Within HSE06 hybrid DFT, RbSc(SO4)2 (P-3m1, #164) is found to have a calculated electronic band gap of 6.19 eV.
KNa2GdBr6 (R3, #146) was studied in r2SCAN+rVV10, where its calculated electronic band gap equals 3.58 eV.
Within HSE06 hybrid DFT, kyawthuite (bismuth antimonate) is found to have a calculated electronic band gap of 4.27 eV.
Within HSE06 hybrid DFT, Gd3ScO6 (Cmc2_1, #36) is found to have a calculated electronic band gap of 5.23 eV.
Within r2SCAN meta-GGA, ScNbNi2Sn2 (R3m, #160) is found to have a calculated electronic band gap of 0.54 eV.
Within r2SCAN+U, Sr8V6O19 (C2, #5) is found to have a calculated electronic band gap of 0.32 eV.
Within DD-RSH-CAM with spin-orbit coupling, K2NiF4-type distrontium titanate is found to have a calculated electronic band gap of 4.84 eV. In the lab, it shows a band gap of 3.25 eV (powder, photoelectrochemical photocurrent spectrum).
Within r2SCAN+rVV10, Ba5Sb2O2 (P4/mmm, #123) is found to have a calculated electronic band gap of 0.59 eV.